Computed values

DFT (PBE) predicts that TiSb (space group Fm-3m, #225) has a heat of formation of -0.31 eV/atom. In the lab, TiSb (P63/mmc) shows a formation enthalpy of -140.6 kJ/mol (combustion calorimetry).
WC gives Hf2ZrCN2 (space group I4/mmm, #139) (biaxially strained by -0.8% in the (001) plane) a DOS near E_F (about ±0.2 eV) of 0.246 states/eV per atom.
SCAN gives wurtzite MgTe (space group P63mc) (+2% biaxial strain in the (11-20) plane) a calculated minimum direct band gap of 2.829 eV. Experimentally, unstrained MgTe (β, wurtzite, P63mc) has a band gap of 3.49 eV (direct).
DFT (PBEsol) predicts that Na2ZnSnO4 (space group P-1, #2) has a density of 5.310 g/cm^3, a mean nearest-neighbor separation of 2.163 Å, an a-axis lattice constant of 6.292 Å, a b of 7.203 Å and a cell length c of 7.219 Å.
DFT-LDA predicts that PtSb2 (space group P31m, #157) (with the lattice vectors of PtBi2) has a DOS near E_F (about ±0.4 eV) of 0.441 states/eV per atom.
DFT (PBEsol) predicts that a sheet of GaSbSe2Te (remark: doubtful) has an ionisation energy of 5.26 eV.
DFT (PBEsol) predicts that HfRuN2 (space group P4/mmm, #123) has a density of 12.11 g/cm^3, a mean nearest-neighbor separation of 2.190 Å, an a-axis lattice constant of 3.103 Å, a cell length c of 4.380 Å and an average Ru-site bond length (6 nearest neighbors) of 2.193 Å.
r2SCAN meta-GGA gives CePd2Ge2 (space group I4/mmm, #139) (pressurized to 8 GPa) (remark: doubtful) a cell length c of 10.06 Å. Measurements on CePd2Ge2 (CeAl2Ga2 type, I4/mmm) at ambient pressure find a = 4.369, c = 10.055 Å.
GFN1-xTB (tight binding) gives ordered Sn0.2Si0.8C (space group R3m, #160) (uniaxially strained by +1.5% along [11-20]) a cell volume per atom of 11.8 A^3/atom.
GLLB-SC gives cubic K2TeBr6 (space group Fm-3m) an average electron effective mass of 0.44 m_e.
r2SCAN meta-GGA predicts that Zn2Sn2GeO8 (space group C2/m, #12) has a heat of formation of -1.74 eV/atom.
HSE06 hybrid DFT predicts that Cu2GaAlO4 (space group P-3m1, #164) has a calculated bandgap of 2.87 eV. In experiments on CuAl0.5Ga0.5O2 (alloy, R-3m), the band gap is 2.84 eV (optical absorption).
DFT-LDA predicts that CsTlF3 (space group Fm-3m, #225) (biaxially strained by +1% in the (001) plane) has a cell volume per atom of 20.6 A^3/atom.
AM05 predicts that zinc-blende InP (space group F-43m, #216) (biaxially strained by +0.5% in the (001) plane) has a calculated minimum direct band gap of 0.372 eV. In the lab, unstrained InP (F-43m) shows a band gap of 1.42 eV (Varshni fit to 0 K).
PW91 predicts that γ-CuI (space group F-43m, #216) has a cell volume per atom of 28.1 A^3/atom. Experiment gives it a volume of 27.74 Å³/atom (diffraction).
DFT (PBE) gives WMo (space group Cmme) (-0.8% biaxial strain in the (001) plane) a DOS near E_F (about ±0.2 eV) of 0.548 states/eV per atom.